DFT results

* GaAl$_3$N$_4$ [P-43m, no. 215], at a pressure of 12 GPa: GW (G0W0 from PBE) calculated direct gap E$_g$,dir 4.864 eV [experimental value: Al0.75Ga0.25N (alloy, wurtzite, P63mc): band gap 5.25 eV (film, 300 K, deep-UV photoluminescence)]
* Cs$_4$PF [Pmn2$_1$, no. 31]: TPSS density of states within about 0.4 eV of the Fermi energy 0.233 states/eV per atom
* CoPtNi4Cu2 [P3m1], at 2.5 GPa: DFT-PBE density of states within about 0.4 eV of the Fermi energy 1.174 states/eV per atom, spin polarization near E$_F$ -63.35 %, largest atomic spin magnetic moment 1.715 μ_B
* WGe$_2$ [I4/mmm, no. 139]: DFT-PBEsol min. optical phonon freq. at Γ (imag. as negative) 171.1 cm⁻¹
* InGa$_3$Sb$_4$ [Amm2, no. 38]: DFT-PBE crystallographic density D$_x$ 5.324 g/cm3, average nearest-neighbor distance 2.714 Å, unit-cell edge length a 4.466 Å, b 8.950 Å, cell parameter along the c axis 12.66 Å, average distance from the Sb site to its 4 nearest neighbors 2.740 Å
* TaWO$_4$ [Pmmm, no. 47]: DFT-r2SCAN crystallographic density D$_x$ 10.37 g/cm3, average nearest-neighbor distance 1.993 Å, unit-cell edge length a 2.773 Å, b 7.031 Å, cell parameter along the c axis 7.045 Å, average distance from the W site to its 6 nearest neighbors 2.039 Å
* Mg$_3$ZnO$_4$ [R-3m, no. 166]: r2SCAN+rVV10 formation energy per atom -2.66 eV per atom
* SrAgSF [P4/nmm], -2.4% uniaxial strain along [001]: DFT-PBEsol (remark: doubtful) average electronic part of the relative permittivity 5.365, long-wavelength refractive index n$_∞$ averaged over polarisation directions 2.316